First-principles data

TiNbN₂ (space group C2/m), -0.75% uniaxial strain along [010] / PET-MAD-S 1.6 (machine-learned potential) / strain-induced change in total energy 0.575 meV per atom / tension-positive uniaxial stress -2.358 GPa
CdSnO₂ (space group P4/nmm) / LDA / mean atomic volume 14.9 A^3/atom
AgNaO (space group P4/mmm), at 2.5 GPa / PBEsol (remark: doubtful) / electronic DOS in a window of about ±0.4 eV centered on the Fermi energy 0.101 states/eV per atom
ScNbO₄ (space group P4̄m2) / HSE06 / calculated VBM–CBM gap 3.29 eV [observed: ScNbO4 (P2/c): optical gap 4.8 eV (from a fit with excitons, not a Tauc plot, at room temperature, by diffuse reflectance, on a powder)]
YMn₃CoB (space group P6/mmm) / PBE / maximum spin magnetic moment on a single atom 1.970 μ_B
Ni₂SeS (space group P6̄m2), +3% uniaxial strain along [1-100] / vdW-DF-cx / electronic DOS in a window of about ±0.2 eV centered on the Fermi energy 0.644 states/eV per atom / average v_F 3.567 10⁵ m/s
InB₃N₄ (space group P3m1) / PBE / heat of formation -0.20 eV/atom
CrMnZnAl₉ (space group P6̄m2) / PBE / ρ_calc 3.609 g cm⁻³ / mean NN distance 2.601 Å / a-axis lattice constant 8.560 Å / lattice parameter c 3.010 Å / mean distance between the chromium site and the 11 closest atoms 2.673 Å
InGaAs2 (space group P3m1), on the lattice of InGaP2 / MACE-MPA-0 (machine-learned potential) (remark: without LO-TO splitting) / highest Γ-point phonon frequency 277 cm-1
Na2LiBiO4 (space group P-6m2) / revPBE / minimum optical phonon frequency ω_min at the Γ point (imaginary modes negative) -89.95 cm-1
K₂VS₂O₇ (space group P2₁2₁2) / r2SCAN / calculated k-mesh bandgap (can be wider than the actual bandgap, values under 0.1 eV given as 0) 1.83 eV
NbAl (space group P4/mmm) / PET-OMat-S (machine-learned potential) / c11 300.9 GPa / c12 42.54 GPa / c13 106.2 GPa / c33 192.1 GPa / c44 88.80 GPa
MnCoPtNi (space group Pmmm) / LDA (remark: doubtful) / average v_F 2.443 10⁵ m/s
In₂AlP₂Sb (space group Imm2) / WC / calculated VBM–CBM gap 0.23 eV
NaScMn₄As₄ (space group C2/m) / PBE / magnetic moment per atom 0.75 μ_B/atom
Ta₃W₂C₅ (space group I4/mmm), -1.6% biaxial strain in the (001) plane / PBE / relative change in the (001) interplanar spacing 0.634 %
Eu₂OI₂ (space group Ibam) / PBE+U / mean atomic volume 32.3 A^3/atom
BaSO4 (space group Cmcm) / LDA (remark: doubtful) / hole effective mass (harmonic mean over directions) 4.648 m_e
BiSbSe₃, two-dimensional (2D) nanosheet / PBE / mean NN distance 2.881 Å / vertical distance between the top and bottom atoms 6.974 Å / a-axis lattice constant 4.117 Å / average Se-site bond length (first coordination sphere) 2.952 Å
NbMo₂S₃Se₃ (space group P3m1), +0.75% biaxial strain in the (0001) plane / r2SCAN+D3(BJ) / relative change in the (0001) interplanar spacing -0.340 %
TiO₂ (space group P6₄22), -3% biaxial strain in the (0001) plane / SevenNet-0 (machine-learned potential) / strain-induced change in total energy 6.000 meV per atom / mean in-plane stress (negative in compression) -1.643 GPa
Cd₃CS (space group Pmmm) / PBE / heat of formation 0.45 eV/atom
stishovite (SiO₂) (space group P4₂/mnm) / BKS (force field) / relative energy vs. the P6222 polymorph -62.14 meV per atom
CoCu₄ (space group R3̄m) / PBEsol / magnetic moment per atom 0.32 μ_B/atom